DFT results

* ordered Hf0.5Ti0.5SeTe [P-3m1], +1.5% uniaxial deformation along [11-20]: rVV10 volume 26.7 Å³/atom
* SiS2 [Pna21]: DFT-LDA volume 20.5 Å³/atom; vs lab value: SiS2 (I-42d): volume 21.34 Å³/atom (diffraction)
* tetradymite-type Sb2SeTe2 [R-3m]: rVV10 volume 32.1 Å³/atom; vs lab value: volume 30.32 Å³/atom (302 K, diffraction)
* platinum monosilicide [C2/m]: GAM volume 16.3 Å³/atom; vs lab value: PtSi (Pnma): volume 14.79 Å³/atom (diffraction)
* Ti4ZnInN2 [P-6m2]: SevenNet-0 (machine-learned potential) volume 13.8 Å³/atom
* GaAl2P2Sb [I-4m2], ε_biax = +3% in the (001) plane: r2SCAN meta-GGA volume 23.9 Å³/atom
* Nb2Cr3Mo [R-3m]: DFT (PBEsol) volume 14.3 Å³/atom
* ordered Si0.5Ge0.5 [P63mc], ε_biax = +0.5% in the (10-10) plane: Tersoff (force field) volume 21.4 Å³/atom
* IrRhCdIn [F-43m]: PET-OMat-S (machine-learned potential) volume 17.0 Å³/atom
* ordered PbSe0.8Te0.2 [R3m]: DFT (PBEsol) volume 37.8 Å³/atom
* ordered Mg0.75Zn0.25O [Imm2], P = 8 GPa: DFT (PBEsol) volume 10.6 Å³/atom
* CoNi3Pd2 [P2/m]: SevenNet-l3i5 (machine-learned potential) volume 12.5 Å³/atom
* Ni2CuAl [Fm-3m]: r2SCAN+rVV10 volume 11.2 Å³/atom
* Pd5Si [R32]: DFT (PBEsol) volume 14.1 Å³/atom
* Ca3In2O6 [I4/mmm]: DFT (PBEsol) volume 14.4 Å³/atom
* SnZn3Te4 [P-43m]: SCAN volume 32.1 Å³/atom